{"formula": "cubic Rb2CaMgF6", "sg": "Fm-3m, no. 225", "case": "at 4.5 GPa", "xc": "hybrid DFT (HSE06)", "cell parameter a [Å]": 8.354, "density [g cm⁻³]": 3.980, "average nearest-neighbor distance ⟨d_NN⟩ [Å]": 2.192, "min. Mg–1NN distance [Å]": 1.972, "maximum first-shell bond length around magnesium [Å]": 1.972, "ΔV/V [%]": -6.229}
{"formula": "monoclinic Mg3Hf5ZrN3", "sg": "Cm, no. 8", "xc": "HISS", "density of states within about 0.4 eV of the Fermi energy [states/eV per atom]": 0.351}
{"formula": "monoclinic Cd3HgSTe3", "sg": "Pm, no. 6", "case": "at 1.5 GPa", "xc": "DFT (r2SCAN)", "lowest zone-center optical phonon frequency (negative if imaginary) [cm-1]": 15.60}
{"formula": "hexagonal Ti2S", "sg": "P63/mmc, no. 194", "case": "on the lattice of Zr2S", "xc": "hybrid DFT (HSE06)", "calculated electronic band gap [eV]": 0.00, "experimental value": "unstrained Ti2S (Pnnm): band gap = 0 eV (metallic, no gap)"}
{"formula": "NaBaCaAgBr6", "sg": "R3", "xc": "r2SCAN+D3(BJ)-ATM", "remark": "doubtful", "hole eff. mass (directional harmonic avg.) [m₀]": 2.784}
{"formula": "LiMgBN2", "sg": "I-4m2", "xc": "DFT-LDA", "calculated minimum direct energy gap [eV]": 3.379}
{"formula": "tetragonal Pd8B3C", "sg": "P422, no. 89", "xc": "DFT (r2SCAN)", "remark": "without LO-TO splitting", "highest Γ-point phonon frequency [cm-1]": 410}
{"formula": "cubic MnNi7", "sg": "Fm-3m, no. 225", "case": "-2.25% biaxial strain in the (001) plane, other dimensions held", "xc": "hybrid DFT (HSE06)", "remark": "doubtful: the cells may be in different spin or electronic states, so their differences needn't come from the stated change", "density of states within about 0.2 eV of the Fermi energy [states/eV per atom]": 0.392, "spin polarization ratio near the Fermi energy [%]": -43.05, "maximum local spin moment [μ_B]": 3.898, "strain energy E_s [meV per atom]": 10.46, "average in-plane normal stress (+ tensile, − compressive) [GPa]": -9.013}
{"formula": "tetragonal scandium orthoarsenate", "sg": "I41/a, no. 88", "xc": "MACE-MPA-0 (machine-learned potential)", "formation energy from the elements [eV atom⁻¹]": -2.38}
{"formula": "rhombohedral PdAu2Zn2", "sg": "R-3m, no. 166", "case": "-1.5% biaxial strain in the (0001) plane", "xc": "DFT (r2SCAN)", "ε_⊥ (normal to the (0001) plane) [%]": 2.035}
{"formula": "tetragonal Cr2RuIr5", "sg": "I4/mmm, no. 139", "xc": "DFT (PBEsol)", "Hill-averaged Poisson ratio": 0.220, "polycrystalline longitudinal sound velocity [km/s]": 6.024, "shear sound speed (polycrystalline) [km/s]": 3.608, "Θ_D (elastic) [K]": 500.7}
{"formula": "orthorhombic potassium aurate(III)", "sg": "Cmcm, no. 63", "xc": "PBEsol+D3(BJ)", "remark": "doubtful: it relaxed to a cell whose proportions differ from the given one's by over 8%", "cell volume per atom [Å³/atom]": 17.5, "experimental value": "KAuO2 (Pmmm): volume = 15.75 Å³/atom (diffraction)"}